Calculated properties

- NaSrInF6 (space group P312), at 10 GPa: r2SCAN (remark: without LO-TO splitting) highest phonon wavenumber at q = 0 (without LO–TO splitting) 553 cm-1
- half-Heusler TiPtGe (space group F-43m), +2% uniaxial strain along [001], other dimensions held: WC (remark: without LO-TO splitting) highest phonon wavenumber at q = 0 (without LO–TO splitting) 233 cm-1
- Sr₂CoZnO₂Se₂ (space group P3m1, trigonal), -0.5% uniaxial strain along [11-20]: HSE06 (remark: not the ground state; without LO-TO splitting) highest phonon wavenumber at q = 0 (without LO–TO splitting) 630 cm-1
- Ta₃Te (space group Pm3̄n, cubic): PBEsol (remark: without LO-TO splitting) highest phonon wavenumber at q = 0 (without LO–TO splitting) 229 cm-1
- YGaSe3 (space group P3m1): rev-vdW-DF2 (remark: without LO-TO splitting) highest phonon wavenumber at q = 0 (without LO–TO splitting) 277 cm-1
- arsenopyrite-type FeAsTe, -1% uniaxial strain along [010]: PBEsol (remark: without LO-TO splitting) highest phonon wavenumber at q = 0 (without LO–TO splitting) 337 cm-1
- ZrPb₂ (space group Cmcm, orthorhombic): PBEsol (remark: without LO-TO splitting) highest phonon wavenumber at q = 0 (without LO–TO splitting) 159 cm-1
- beta-molybdenum digermanide, -1.6% uniaxial strain along [001]: SevenNet-0 (machine-learned potential) (remark: without LO-TO splitting) highest phonon wavenumber at q = 0 (without LO–TO splitting) 218 cm-1
- Pb₃SrNb₂O₉ (space group P3̄m1, trigonal): r2SCAN (remark: without LO-TO splitting) highest phonon wavenumber at q = 0 (without LO–TO splitting) 860 cm-1
- ZrPdNiSn (space group F4̄3m, cubic): SevenNet-0 (machine-learned potential) (remark: without LO-TO splitting) highest phonon wavenumber at q = 0 (without LO–TO splitting) 153 cm-1
- SnO2 (space group Pbca), +1% biaxial strain in the (001) plane: r2SCAN (remark: without LO-TO splitting) highest phonon wavenumber at q = 0 (without LO–TO splitting) 722 cm-1; vs observed: unstrained SnO2 (rutile, P42/mnm): highest zone-centre phonon 779.5 cm⁻¹ (powder, 80 K, Raman spectroscopy)
- Ni₂AuSn₂ (space group P3m1, trigonal), at 12 GPa: PBEsol (remark: without LO-TO splitting) highest phonon wavenumber at q = 0 (without LO–TO splitting) 278 cm-1
- Ti3Se2S4 (space group C2/m): r2SCAN+D3(BJ) (remark: without LO-TO splitting) highest phonon wavenumber at q = 0 (without LO–TO splitting) 365 cm-1
- Pb2AlNbO6 (space group Fm-3m): PBEsol (remark: without LO-TO splitting) highest phonon wavenumber at q = 0 (without LO–TO splitting) 805 cm-1
- Te2Se (space group P63mc), at 1.5 GPa: LDA (remark: without LO-TO splitting) highest phonon wavenumber at q = 0 (without LO–TO splitting) 205 cm-1
- CdGa₂Se₂Te₂ (space group C2, monoclinic): r2SCAN (remark: without LO-TO splitting) highest phonon wavenumber at q = 0 (without LO–TO splitting) 236 cm-1
- B20 nickel monosilicide (space group P2₁3, cubic), -2.4% uniaxial strain along [111]: PET-OMat-S (machine-learned potential) (remark: without LO-TO splitting) highest phonon wavenumber at q = 0 (without LO–TO splitting) 386 cm-1; vs observed: NiSi (Pnma): highest zone-centre phonon 398 cm⁻¹ (film, Raman scattering at room temperature)
- Ru2Al3 (space group I4/mmm), -4.5% biaxial strain in the (110) plane, other dimensions held: PET-MAD-S 1.6 (machine-learned potential) (remark: without LO-TO splitting) highest phonon wavenumber at q = 0 (without LO–TO splitting) 476 cm-1
- Mg₂NiPd (space group Fm3̄m, cubic), on the lattice of Mg2NiCu: HSE06 (remark: doubtful: the cells may be in different spin or electronic states, so their differences needn't come from the stated change; without LO-TO splitting) highest phonon wavenumber at q = 0 (without LO–TO splitting) 309 cm-1
- RbLi₂BiBr₃Cl₃ (space group P1, triclinic), +0.5% biaxial strain in the (100) plane: r2SCAN (remark: without LO-TO splitting) highest phonon wavenumber at q = 0 (without LO–TO splitting) 276 cm-1
- V₃Mo (space group Fm3̄m, cubic): PET-OMAD-S (machine-learned potential) (remark: without LO-TO splitting) highest phonon wavenumber at q = 0 (without LO–TO splitting) 301 cm-1
- Mg3Pb3Se5Te (space group P3m1): PBEsol (remark: without LO-TO splitting) highest phonon wavenumber at q = 0 (without LO–TO splitting) 286 cm-1
- Na2Rh (space group Fm-3m), at 1 GPa: PBEsol (remark: doubtful; without LO-TO splitting) highest phonon wavenumber at q = 0 (without LO–TO splitting) 178 cm-1
- A15 Nb₃Bi: r2SCAN (remark: without LO-TO splitting) highest phonon wavenumber at q = 0 (without LO–TO splitting) 211 cm-1
- Ti₃TaNb₂W₃Al₃ (space group Imm2, orthorhombic), +1% biaxial strain in the (001) plane: r2SCAN (remark: without LO-TO splitting) highest phonon wavenumber at q = 0 (without LO–TO splitting) 342 cm-1
- PdNiCuAl (space group I4̄m2, tetragonal): MACE-MPA-0 (machine-learned potential) (remark: without LO-TO splitting) highest phonon wavenumber at q = 0 (without LO–TO splitting) 264 cm-1
- CoAuCu (space group P3m1), +1% biaxial strain in the (11-20) plane: EAM (force field) (remark: without LO-TO splitting) highest phonon wavenumber at q = 0 (without LO–TO splitting) 226 cm-1
- Ba2CdO3 (space group C2/c), on the lattice of Ba2ZnO3: r2SCAN (remark: without LO-TO splitting) highest phonon wavenumber at q = 0 (without LO–TO splitting) 648 cm-1
- SrCu₂O₂ (space group I4₁/amd, tetragonal), +0.8% uniaxial strain along [110]: PBEsol (remark: without LO-TO splitting) highest phonon wavenumber at q = 0 (without LO–TO splitting) 609 cm-1
- LiTiRhPb (space group F4̄3m, cubic), -0.5% uniaxial strain along [001]: PBEsol (remark: without LO-TO splitting) highest phonon wavenumber at q = 0 (without LO–TO splitting) 388 cm-1
- InGaTe2 (space group P3m1), -2.4% biaxial strain in the (0001) plane: PET-OMat-S+D3(BJ) (machine-learned potential) (remark: without LO-TO splitting) highest phonon wavenumber at q = 0 (without LO–TO splitting) 247 cm-1
- CoAsTe (space group Pmn2₁, orthorhombic): PBEsol (remark: without LO-TO splitting) highest phonon wavenumber at q = 0 (without LO–TO splitting) 284 cm-1